First-principles data

Crystal & Symmetry & System & observed & Functional & Remark & Calculated lowest direct band-gap energy E_dir [eV] \\
\hline
silver(I) arsenate & R3c, No. 161 & uniaxial [112̄0] strain of -1% & unstrained Ag3AsO4 (P-43n): band gap 1.6 eV (powder) & GW (G0W0@HSE06) & - & 1.925 \\
TlSe-type In₀.₅Ga₀.₅Se & - & +3.6% equibiaxial strain in (001) & - & HSEsol+SOC & doubtful: the gap is so narrow that the bands may be crossed or inverted & 0.286 \\